First-principles data

- La2Al4SnSi3 (No. 38): r2SCAN formation energy from the elements -0.35 eV/atom
- Pt5Pd3 (R-3m): HISS DOS within ~0.4 eV of E_F 1.097 states/eV per atom
- Y2AuP2O (No. 12), (110)-oriented surface, t_film = 11.5 Å: r2SCAN surface energy 1.24 J/m2
- CaGaI3 (No. 12), (110)-oriented surface, t_film = 19.4 Å: PBEsol electron affinity (EA) 2.90 eV
- CuNbO3 (No. 2), (010)-oriented surface, t_film = 4.5 Å: HSE06 calculated smallest valence-to-conduction band gap at the same k-point 2.358 eV [observed: bulk CuNbO3 (C2/m): smallest direct gap = 2.09 eV (powder, diffuse reflectance)]
- CsLi2BiBr6 (R-3), (11-20) surface, 10.4 Å film: HSE06 electron affinity (EA) 3.53 eV
- Ir2Rh7 (No. 162), (11-20)-oriented surface, t_film = 7.0 Å: r2SCAN surface energy 2.66 J/m2
- pentaniobium trisilicide (No. 69), chromium-on-niobium substitution (4-fold site), sublattice concentration 1/20: MACE-MPA-0 (machine-learned potential) substitutional energy 0.56 eV